Computed values

We ran DFT-HSE06 on β-Mn2O7V2 in No. 12 and found that its unit-cell parameter a is 6.765 angstrom, its b lattice parameter is 8.718 angstrom, its lattice parameter c is 4.947 angstrom, its D_calc is 3.801 g/cm³, its average nearest-neighbor distance is 1.772 angstrom and its cell angle beta (conventional cell) is 104.1 °. As measured, it has a = 6.71, b = 8.726, c = 4.97 Å (on the paper's own axes) and a density of 3.8 g/cm³ (thortveitite type, X-ray).
When AgCoW2 in No. 25 (at 8 GPa) is calculated with DFT-r2SCAN, the unit-cell parameter a is 2.675 angstrom, the b lattice parameter is 4.372 angstrom, the lattice parameter c is 4.840 angstrom, the D_calc is 15.68 g/cm³, the average nearest-neighbor distance is 2.661 angstrom and the minimum first-shell coordination distance d_min of Ag is 2.652 angstrom.